First-principles data

tetragonal PbSrO$_3$ in I4/mcm, No. 140 by DFT (PBE) => mean atomic volume 15.4 Å³/atom [expt.: PbSrO3 (Pnma): volume = 14.54 Å³/atom (diffraction)]
tetragonal Ti$_2$Y$_2$O$_3$S$_3$ in P-4m2, No. 115, under 5 GPa by MACE-MPA-0 (machine-learned potential) => mean atomic volume 16.5 Å³/atom
hexagonal Al$_3$Zr$_4$C$_6$ in P6$_3$/mmc, No. 194, under 10 GPa by SevenNet-l3i5 (machine-learned potential) => mean atomic volume 11.9 Å³/atom
monoclinic Th$_2$Sb$_2$TeSe in P2$_1$/m, No. 11, under 3 GPa by r2SCAN meta-GGA => mean atomic volume 27.6 Å³/atom
rhombohedral CoMnC$_2$O$_6$ in R-3, No. 148, -2.25% equibiaxial strain in (0001) by DFT (PBE) => mean atomic volume 9.8 Å³/atom
cubic BiIn in F-43m, No. 216 by SevenNet-0 (machine-learned potential) => mean atomic volume 40.2 Å³/atom [expt.: BiIn (P4/nmm): volume = 29.88 Å³/atom (diffraction)]
wurtzite CdS in P63mc by RPBE+D3 => mean atomic volume 25.6 Å³/atom [expt.: volume = 25.12 Å³/atom (diffraction)]
Cu2PbSiO4 in Pmmm by PBE+D3(BJ) => mean atomic volume 11.2 Å³/atom